HSE06@PBE run on Al2GaN3 (Cm, monoclinic), -1.5% (010) biaxial strain finished: theoretical bandgap energy = 4.82 eV; vs lab value: Al2GaN3 (alloy, P63mc): band gap = 4.87 eV (film, optical transmittance and reflectance)
GW (G₀W₀@PBE) run on titanium orthosilicate (Cmmm, orthorhombic) finished: theoretical bandgap energy = 2.87 eV
DFT-PBEsol run on Nb3Co3Cu2Al4 (C222) finished: theoretical bandgap energy = 0.00 eV
DFT-PBE run on Al3Cu3Ni2 (P4mm, tetragonal), at p = 10 GPa finished: theoretical bandgap energy = 0.00 eV
DFT-r2SCAN run on O4RuTi (Cmmm, orthorhombic), +3% (100) biaxial strain finished: theoretical bandgap energy = 0.00 eV
DFT-PBE run on GeO8SiZr2 (I-4, tetragonal), +2% (100) biaxial strain finished: theoretical bandgap energy = 3.80 eV
PBE0@PBE run on Sn3GeS2Se6 (P-3m1) finished: theoretical bandgap energy = 1.24 eV
HSE06@PBE run on wurtzite zinc monosulfide, +2% biaxial strain parallel to (10-10), zero out-of-plane strain finished: theoretical bandgap energy = 2.94 eV; vs lab value: unstrained ZnS (2H, P63mc): band gap = 3.91 eV (2 K, gap at Gamma)
optB88-vdW run on O5Se2Y2Zr2 (I4/mmm, tetragonal), at p = 4 GPa finished: theoretical bandgap energy = 1.52 eV
DFT-PBEsol run on CeOS (F-43m, cubic) finished: theoretical bandgap energy = 1.18 eV
LAK run on AgIn2KSe4 (I-4, tetragonal) finished: theoretical bandgap energy = 1.13 eV
DFT (LDA) run on WSTe (R3m), -0.5% biaxial strain in the (0001) plane finished: theoretical bandgap energy = 0.48 eV
DFT-r2SCAN run on AlGa5Sb6 (P3m1, trigonal), +0.75% (11-20) biaxial strain finished: theoretical bandgap energy = 0.38 eV
HSE03 run on tantalum tetratelluride (P4/mcc, tetragonal) finished: theoretical bandgap energy = 0.00 eV; vs lab value: band gap = 0 eV (metallic, no gap)
revTPSS run on N3W4 (I4/mmm, tetragonal), at p = 2 GPa finished: theoretical bandgap energy = 0.00 eV
r2SCAN+D3(BJ) run on O4Sc2Zn spinel, -2% (001) biaxial strain finished: theoretical bandgap energy = 3.70 eV
DFT (LDA) run on AlBN2 (P-3m1, trigonal), at p = 2 GPa finished: theoretical bandgap energy = 1.74 eV
DFT-r2SCAN run on SnGeSi2O8 (Imm2) finished: theoretical bandgap energy = 3.48 eV
DFT-HSE06 run on iron thiophosphate (C2/m, monoclinic), -1.2% (001) biaxial strain (remark: not the ground state; doubtful: the step to a band edge, which was taken from another method's bands, may not hold here) finished: theoretical bandgap energy = 2.66 eV
DFT-PBEsol run on CoPdPtRu (Pmmm, orthorhombic), keeping the CoPtPdNi lattice finished: theoretical bandgap energy = 0.00 eV
PBEsol+SOC run on Si2VW (Pmm2, orthorhombic), +2.4% (010) biaxial strain finished: theoretical bandgap energy = 0.00 eV
PBE0@PBE run on orthorhombic stannous selenide (Pnma, orthorhombic) (remark: doubtful: the step to a band edge, which was taken from another method's bands, may not hold here) finished: theoretical bandgap energy = 1.67 eV; vs lab value: band gap = 0.9 eV (orthorhombic GeS type)
PBE+U run on Zn2SSe (P3m1), +1% biaxial strain in the (0001) plane finished: theoretical bandgap energy = 1.70 eV
DFT-HSE06 run on Hf3TiO8 (P2/m), at 3 GPa finished: theoretical bandgap energy = 3.84 eV